tetragonal Mg2MnH6 (magnesium manganese hydride) (I4/mmm, no. 139) by r²SCAN => calculated band gap 0.00 eV
orthorhombic Rb$_{2}$HgF$_{4}$ (No. 38) by HSE06 => calculated band gap 4.06 eV
hexagonal LuMgTl (No. 189) by r²SCAN => calculated band gap 0.00 eV
SnGeO2 (Pmma) by DD-r2SCANH with spin-orbit coupling => calculated band gap 0.96 eV
tetragonal lithium tungstate (No. 82), nonmagnetic calculation by PBE => calculated band gap 4.83 eV [measured: Li2WO4 (R-3): optical gap 4.1 eV (direct-transition Tauc fit, Kubelka-Munk Tauc plot)]
triclinic HgGaCl$_{4}$ (No. 2) by PBE+D3 => calculated band gap 2.76 eV
trigonal TlOs(PO$_{4}$)$_{2}$ (No. 147) by HSE06 => calculated band gap 2.31 eV
orthorhombic Na$_{2}$MnBr$_{4}$ (No. 65) by r2SCAN+U => calculated band gap 3.99 eV
hexagonal Rb$_{3}$Te$_{2}$S (No. 189) by HSE06 => calculated band gap 1.18 eV
Ba2TeSe3 (Pc) by HSE06 => calculated band gap 1.44 eV
orthorhombic technetium tetrafluoride (No. 43) by HSE06 => calculated band gap 3.92 eV
MgAl2O4 spinel (Fd-3m) by HSE06 => calculated band gap 7.18 eV
trigonal bismuth oxide (No. 164) by r2SCAN+rVV10 => calculated band gap 1.44 eV [measured: Bi2O3 (P21/c): band gap 2.9 eV]
monoclinic bismuth manganite (No. 15) by HSE06 => calculated band gap 2.33 eV [measured: band gap 0.9 eV (monoclinic distorted perovskite, powder, soft X-ray emission and absorption)]
hexagonal barium peroxide (No. 194) by HSE06 => calculated band gap 4.43 eV
MgCu4Sn-type YMgNi$_{4}$ by PBE => calculated band gap 0.00 eV
triclinic LiCoBO$_{3}$ (No. 2) by r2SCAN+U => calculated band gap 3.61 eV
tetragonal ThNiAs$_{2}$ (No. 129) by r²SCAN => calculated band gap 0.00 eV
monoclinic Cs$_{2}$SiSe$_{3}$ (No. 12) by HSEsol => calculated band gap 3.11 eV
cubic sodium fluoride (No. 221) by HSE06 => calculated band gap 8.45 eV [measured: NaF (NaCl structure, Fm-3m): band gap 11.6 eV]
monoclinic RbGe$_{3}$AsS$_{5}$ (No. 9) by TASK => calculated band gap 1.86 eV
monoclinic LiSi$_{2}$BO$_{6}$ (No. 5) by r2SCAN+rVV10 => calculated band gap 6.69 eV
hexagonal lithium bromide (No. 194) by HSE06 => calculated band gap 6.18 eV [measured: LiBr (rock salt, Fm-3m): band gap 7.6 eV (mostly low-temperature values)]
rhombohedral Ba$_{2}$CrSbO$_{6}$ (No. 160) by r²SCAN => calculated band gap 0.49 eV